Simulation summary

compound; symmetry; theory; calculated band gap [eV]; measured
Be2Ge2AsP3; C2; G0W0 with spin-orbit coupling; 1.66; -
BaUSi2O8; Cmcm; r2SCAN; 2.73; -
spinel zinc indate; -; an optimally tuned hybrid with spin-orbit coupling; 3.50; -
EuTi2Sb2O; P4/mmm; r2SCAN; 0.00; -
YMgSn2; I-42m; r2SCAN; 0.00; -
Zr3SiO8; I-42m; HSE06; 5.66; -
FeNi4Zn3; P4/mmm; r2SCAN; 0.00; -
TaNbO2N2; P21; evGW0; 2.76; -
ZnAlAsSe; Pmn21; r2SCAN; 2.12; -
rock-salt strontium monoxide; -; DD-r2SCANH with spin-orbit coupling; 6.11; band gap 6.0 eV (NaCl type, approximate)
NaBiF4; P4/mmm; G0W0 with spin-orbit coupling; 6.11; -
LiNi4Zn8; I4/mmm; r2SCAN; 0.00; -
Zn5Se4S; R3m; HSE06; 2.46; ZnS0.2Se0.8 (P63mc): band gap 2.84 eV (nanostructure, UV-vis absorption edge)
calcium difluoride; Pnma; HSE06; 10.14; CaF2 (Fm-3m): band gap 12.5 eV
zinc monoxide; -; HSE06; 2.53; band gap 3.35 eV (wurtzite, 300 K, direct)
Hf3GeO8; I-42m; HSE06; 6.38; -